Simulation summary

1. Ba2LaO3 in Immm: r2SCAN+rVV10 average volume per atom 19.3 Å³/atom
2. NiZnAl2 intermetallic in Fm-3m: r2SCAN average volume per atom 13.1 Å³/atom
3. ringwoodite (dimagnesium silicate): r2SCAN+rVV10 average volume per atom 9.3 Å³/atom; vs observed: volume = 9.36 Å³/atom (diffraction)
4. Li15CuAl16O32 (lithium copper aluminum oxide) in P2: HSE06 average volume per atom 10.5 Å³/atom